Ca₂HfVO₆ (space group P4/mmm), same cell size and shape as Ca₂TiVO₆
functional: DFT-HSE06
theoretical VBM–CBM gap: 0.00 eV

CaPbO₃ (space group I4/mcm)
functional: DFT (LDA)
theoretical VBM–CBM gap: 0.19 eV

zircon-type ZrSiO₄, [110] axis strained by -4.5%, remaining dimensions unchanged
functional: PBE0@PBE
theoretical VBM–CBM gap: 7.65 eV
observed: unstrained ZrSiO4 (I41/amd): band gap 7.1 eV (estimate from synchrotron-excited luminescence spectra)

RuTi (space group Pm3̄m), same cell size and shape as RuAl
functional: WC
theoretical VBM–CBM gap: 0.00 eV
observed: unstrained RuTi (B2, Pm-3m): band gap 0 eV (a metal, no gap)